{"compound": "Ba₂LaNbO₆", "space_group": "C2/m", "system": "+0.75% biaxial strain in the (010) plane", "method": "AM05", "electron effective mass m* [m0]": 0.75}
{"compound": "SnGeSSe3", "space_group": "P3m1", "system": "-2.4% biaxial strain in the (0001) plane", "method": "r2SCAN+D3(BJ)", "calculated E_g [eV]": 0.2}
{"compound": "SrB6", "space_group": "Pm-3m", "method": "PBEsol", "remark": "without LO-TO splitting", "top zone-centre optical mode [cm-1]": 1247}
{"compound": "ordered Ba₀.₅Ca₀.₅ReH₉", "space_group": "P3̄m1", "system": "+3.6% uniaxial strain along [0001]", "method": "PBE", "electron effective mass m* [m0]": 1.56}
{"compound": "VO2", "space_group": "I41/amd", "method": "PBEsol", "V/N [Å^3/atom]": 11, "expt.": "VO2 (P21/c): volume = 9.79 Å³/atom (diffraction)"}
{"compound": "2H-copper gallium oxide", "system": "+0.5% biaxial strain in the (11-20) plane", "method": "LDA", "perpendicular strain ε_⊥ along the (112̄0) normal [%]": -0.408}
{"compound": "KInOSe", "space_group": "Pmm2", "system": "-1.2% uniaxial strain along [100]", "method": "PBEsol", "V/N [Å^3/atom]": 25}
{"compound": "ordered In₀.₅Ga₀.₅S", "space_group": "P6̄m2", "system": "+3% uniaxial strain along [0001]", "method": "GW (G0W0 from PBE)", "calculated E_g [eV]": 2.2}
{"compound": "sapphire (alumina)", "system": "at 5 GPa", "method": "PBEsol", "V/N [Å^3/atom]": 8, "expt.": "Al2O3 (R-3c) at ambient pressure: volume = 8.50 Å³/atom (diffraction)"}
{"compound": "lithium arsenide", "space_group": "P6₃/mmc", "method": "GW (G0W0 from PBE)", "calculated minimum direct band gap [eV]": 2.632}
{"compound": "silver tantalate", "space_group": "R3̄c", "system": "+1.5% uniaxial strain along [0001], other dimensions held", "method": "LDA", "calculated E_g [eV]": 1.6}
{"compound": "PtHgPb", "space_group": "Imma", "method": "LDA", "V/N [Å^3/atom]": 21}
{"compound": "Ca₃Mn₂O₇", "space_group": "Cmcm", "method": "PBEsol", "maximum distance from Mn to its first-shell neighbors [angstrom]": 1.910}
{"compound": "NbP", "space_group": "I41md", "method": "PBEsol", "Hill-averaged shear modulus G_H [GPa]": 110.7, "Hill Young's modulus E_H [GPa]": 281.0, "elastic constant C11 [GPa]": 347.1, "elastic constant C12 [GPa]": 173.5, "elastic constant C13 [GPa]": 131.9, "elastic constant C33 [GPa]": 283.4, "expt.": "C11 = 350 GPa (tetragonal non-centrosymmetric, single crystal, 77 K, ultrasound pulse-echo), C33 = 270 GPa (tetragonal non-centrosymmetric, single crystal, 77 K, ultrasound pulse-echo)"}
{"compound": "trigonal tellurium", "system": "+0.75% biaxial strain in the (10-10) plane", "method": "PBEsol", "lowest Γ-point phonon frequency excluding acoustic modes (imaginary reported as negative) [cm-1]": 77.11}
{"compound": "cassiterite (tin dioxide)", "system": "-2% biaxial strain in the (001) plane", "method": "PBE", "remark": "without LO-TO splitting", "top zone-centre optical mode [cm-1]": 740, "expt.": "unstrained SnO2 (rutile, P42/mnm): highest zone-centre phonon = 777 cm⁻¹ (single crystal, B2g mode)"}
{"compound": "antiperovskite Mn₃ZnC", "system": "spins ferromagnetic", "method": "PBE", "near-Fermi-level density of states (DOS, window half-width ≈ 0.4 eV) [states/eV per atom]": 0.756, "spin polarisation of the electronic states near the Fermi level [%]": -34.25, "maximum local spin moment [Bohr magnetons]": 2.347, "expt.": "Mn3ZnC (cubic, Pm-3m): ordered moment = 1.6 μB (for Mn, ferromagnetic cubic phase, between 233 K and 380 K)"}
{"compound": "KYCdN₂", "space_group": "P4̄m2", "method": "PET-MAD-S 1.6 (machine-learned potential)", "Hill-averaged shear modulus G_H [GPa]": 20.36, "Hill Young's modulus E_H [GPa]": 52.69, "elastic constant C11 [GPa]": 102.3, "elastic constant C12 [GPa]": 56.73, "elastic constant C13 [GPa]": 10.82, "elastic constant C33 [GPa]": 57.96}
{"compound": "zinc silicate", "space_group": "I4/mmm", "method": "PBE+U", "hole eff. mass (directional harmonic avg.) [m0]": 1.511}
{"compound": "Lu", "space_group": "P63/mmc", "system": "at 4 GPa", "method": "PBEsol", "change in cell volume [%]": -6.698}
{"compound": "ordered CdS₀.₅Te₀.₅", "space_group": "P4/mmm", "method": "PBE", "near-Fermi-level density of states (DOS, window half-width ≈ 0.2 eV) [states/eV per atom]": 0.230, "average v_F [10⁵ m/s]": 4.927}
{"compound": "ordered Mg₀.₇₅Zn₀.₂₅O", "space_group": "Cmmm", "method": "PBEsol", "ρ [g/cm3]": 4.450, "mean distance to the closest neighbouring atom [angstrom]": 2.101, "lattice constant a [angstrom]": 5.971, "b [angstrom]": 8.451, "unit-cell parameter c [angstrom]": 2.992, "smallest separation between any zinc atom and another atom [angstrom]": 2.135}
{"compound": "Mn₂FeSi", "space_group": "Fm3̄m", "method": "PBE", "remark": "not the ground state", "calculated E_g [eV]": 0.0}
{"compound": "ThZn₂", "space_group": "P6/mmm", "method": "PBEsol", "V/N [Å^3/atom]": 21, "expt.": "volume = 21.71 Å³/atom (diffraction)"}
{"compound": "ScZnAlO₄", "space_group": "R3m", "system": "+1.5% biaxial strain in the (0001) plane", "method": "LDA", "V/N [Å^3/atom]": 11}
{"compound": "Si₆C₅Ge", "space_group": "Cm", "system": "+1.6% uniaxial strain along [001], other dimensions held", "method": "PBEsol", "mean distance to the closest neighbouring atom [angstrom]": 1.934, "minimum distance from C to its nearest neighbors [angstrom]": 1.890, "maximum distance from C to its first-shell neighbors [angstrom]": 2.035}
{"compound": "Sr2HfZrO6", "space_group": "I4/m", "method": "SevenNet-l3i5 (machine-learned potential)", "heat of formation [eV per atom]": -3.3}
{"compound": "platinum", "space_group": "Fm3̄m", "method": "PBEsol", "average v_F [10⁵ m/s]": 4.329, "Hill-averaged shear modulus G_H [GPa]": 65.43, "Hill Young's modulus E_H [GPa]": 182.6, "Poisson's ratio (Voigt–Reuss–Hill average)": 0.395, "longitudinal sound velocity v_l (polycrystalline) [km s⁻¹]": 4.180, "transverse elastic wave velocity in the polycrystal [km s⁻¹]": 1.742, "expt.": "shear modulus = 61 GPa (fcc), Young's modulus = 173 GPa (293 K, 99.9% Pt), Poisson's ratio = 0.39, longitudinal speed of sound = 3.96 km/s (298 K), transverse speed of sound = 1.67 km/s (polycrystal, 293 K)"}
{"compound": "Rb₂CuSbCl₆", "space_group": "P3̄m1", "system": "at 6 GPa", "method": "PBEsol", "calculated E_g [eV]": 1.7}
{"compound": "CdCuO₂", "space_group": "R3m", "method": "MACE-MPA-0 (machine-learned potential)", "elastic constant C44 [GPa]": 11.51, "Poisson's ratio (Voigt–Reuss–Hill average)": 0.415, "longitudinal sound velocity v_l (polycrystalline) [km s⁻¹]": 4.516, "transverse elastic wave velocity in the polycrystal [km s⁻¹]": 1.720, "elastic-constant Debye temperature T_D [K]": 239.7}
{"compound": "MoCrSb4", "space_group": "P2", "system": "-1% biaxial strain in the (010) plane", "method": "PBE", "near-Fermi-level density of states (DOS, window half-width ≈ 0.4 eV) [states/eV per atom]": 0.632, "maximum local spin moment [Bohr magnetons]": 2.701, "E_strain [meV atom⁻¹]": 2.613, "average in-plane stress (tensile positive) [GPa]": -1.845}
{"compound": "cupric oxide", "space_group": "P6₃mc", "method": "PBE+D4", "remark": "doubtful", "maximum local spin moment [Bohr magnetons]": 0.144, "expt.": "CuO (C2/c): ordered moment = 0.65 μB (for Cu)"}